Calculated properties

Crystal  Symmetry  Case  Method  Remark  Result  observed
orthorhombic SbAl₃P₃As  Pmm2  -  DFT-PBE  -  D_calc 3.217 g/cc; mean distance to the closest neighbouring atom 2.450 angstrom; cell parameter a 4.003 angstrom; unit-cell edge length b 4.010 angstrom; lattice parameter c 11.91 angstrom; mean distance between the antimony site and the 4 closest atoms 2.737 angstrom  -
Pb2NBr  -  sheet  DFT-r2SCAN  -  average two-dimensional elastic modulus E_2D 42.19 N/m  -
hexagonal NbMo₃Te₈  P6̄m2  -  rev-vdW-DF2  -  DOS within ~0.4 eV of E_F 0.281 states/eV per atom  -
trigonal InGa₂Al₃Sb₆  P31m  -  DFT-PBE  -  bulk modulus 46 GPa  -
Heusler TiCo₂Sn  Fm3̄m  -  vdW-DF-C09  doubtful: the smearing may have much effect on the result  magnetization M 0.4 Bohr magnetons per atom  saturation moment per atom = 0.4925 μB (L2_1 Heusler, 5 K, SQUID magnetometry)
monoclinic PtNiAl₂  P2₁  +1.6% biaxial strain in the (010) plane  MACE-MPA-0 (machine-learned potential)  -  strain energy E_s 5.952 meV per atom; average in-plane stress (tensile positive) 4.252 GPa  -
Cu3Au-type Pt₃Zn  -  -  DFT-r2SCAN  -  atomic volume 15 Å³/atom  volume = 14.75 Å³/atom (diffraction)
cubic Na₃CoO₃  I4̄3m  -1.5% uniaxial strain along [001]  DFT-PBE  doubtful  harmonic average of the effective mass of holes over crystal directions 2.464 m_e  -
monoclinic ordered In₀.₅Al₀.₂₅Ga₀.₂₅Sb₀.₇₅As₀.₂₅  Cm  -  DFT-PBEsol  -  Voigt–Reuss–Hill shear modulus 25.96 GPa; Young's modulus E in the Hill approximation 66.38 GPa; Poisson's ratio from the Hill-averaged bulk and shear moduli 0.279; empirically estimated Vickers hardness 3.919 GPa; longitudinal wave speed c_L in a polycrystal 3.993 km s⁻¹; transverse sound velocity v_t of the polycrystalline aggregate 2.212 km s⁻¹  -
monoclinic LaLuTa₂S₈  Cm  -  r2SCAN+rVV10  -  formation energy -1.6 eV per atom  -
tetragonal ZrSi₄GeN₈  I4̄  -1.6% biaxial strain in the (001) plane  DFT-PBE  -  atomic volume 11 Å³/atom  -
TaMoS2Se2  P3m1  at 1.5 GPa  DFT (LDA)  -  electronic density of states at the Fermi level N(E_F) 0.495 states/eV per atom  -
vacancy-ordered double perovskite Cs₂PtI₆  -  +2.4% biaxial strain in the (111) plane  DFT-PBEsol  -  atomic volume 41 Å³/atom  unstrained Cs2PtI6 (Fm-3m): volume = 40.73 Å³/atom (diffraction)
cubic Al  I4̄3d  -  WC  -  DOS within ~0.2 eV of E_F 0.414 states/eV per atom  -
trigonal ordered GaTe₀.₅Se₀.₂₅S₀.₂₅  P3m1  -  PBEsol+D3(BJ)  -  lowest zone-center optical phonon frequency (negative if imaginary) 25.51 cm^-1  -
cubic TiPd₂Ag  Fm3̄m  -  PET-OMAD-S (machine-learned potential)  doubtful: the cell is unstable against strain in DFT  elastic modulus C11 130.3 GPa; elastic modulus C12 185.5 GPa; elastic modulus C44 75.36 GPa  -